When a Na_Li center in LiSO3F in C2/m (1 of 8 replaced) is calculated with HISS, the calculated widest gap near the Fermi level is 9.219 eV and the calculated gap between filled and empty levels is 9.219 eV.
We ran hybrid DFT (HSE06) on a Cl_S center (site 2 of 3) in Cd6S5Se in P1 (1 of 15 replaced) and found that its calculated widest gap near the Fermi level is 1.841 eV and its calculated gap between filled and empty levels is 0.000 eV.
When a Pb_Lu center in fergusonite LuNbO4 (1 of 4 replaced) is calculated with hybrid DFT (HSE06) (remark: doubtful: a missing or small moment may come from starting with too little spin, or none), the calculated widest gap near the Fermi level is 2.835 eV and the calculated gap between filled and empty levels is 0.000 eV.
When a F_O center (3-fold site) in NiZnGeO4 in Cmcm (12.5% F doping) is calculated with DD-RSH-CAM (remark: not the ground state), the calculated widest gap near the Fermi level is 1.671 eV, the calculated gap between filled and empty levels is 0.993 eV, the net spin moment of the cell is 3 μB and the largest spin moment on one atom is 1.855 μB.
When ordered Hf0.25Zr0.75SSe in P3 is calculated with HSE06+D3(BJ), the calculated widest gap near the Fermi level is 1.297 eV and the calculated gap between filled and empty levels is 1.297 eV.
When a Zr_Ta center in AgTaO3 in R-3c (1 of 8 replaced) is calculated with TASK (remark: doubtful: the moment doesn't fit the electron count, so bands are partly filled on this k-mesh), the calculated widest gap near the Fermi level is 2.720 eV and the calculated gap between filled and empty levels is 0.000 eV.
When N substituting for O (6-fold site) in Rb2LaNb2O7Cl in P4/mmm (7.14% N) is calculated with hybrid DFT (HSE06), the calculated widest gap near the Fermi level is 0.456 eV and the net spin moment of the cell is 1 μB.
When 8H-SiC in P63mc is calculated with AM05, the calculated widest gap near the Fermi level is 1.624 eV and the calculated gap between filled and empty levels is 1.624 eV. In the lab, it shows a band gap of 2.8 eV (8-layer polytype, optical).
When Sn2As2Te5 in P-3m1 is calculated with SCAN0 (remark: doubtful), the calculated widest gap near the Fermi level is 0.793 eV and the calculated gap between filled and empty levels is 0.793 eV.
We ran hybrid DFT (HSE06) on a sheet of Zr3Se4Te2 (remark: doubtful) and found that its calculated widest gap near the Fermi level is 0.616 eV and its calculated gap between filled and empty levels is 0.616 eV.
We ran hybrid DFT (HSE06) on Ba2ZnO3 in C2/c and found that its calculated widest gap near the Fermi level is 4.417 eV and its calculated gap between filled and empty levels is 4.417 eV.
When Bi substituting for S in CuAu-ordered CuInS2 in P-4m2 (1 in 16) is calculated with hybrid DFT (HSE06), the calculated widest gap near the Fermi level is 0.694 eV, the calculated gap between filled and empty levels is 0.694 eV, the net spin moment of the cell is 1 μB and the largest spin moment on one atom is 0.234 μB. In the lab, undoped CuInS2 (chalcopyrite) shows a band gap of 1.5 eV (direct, rounded value).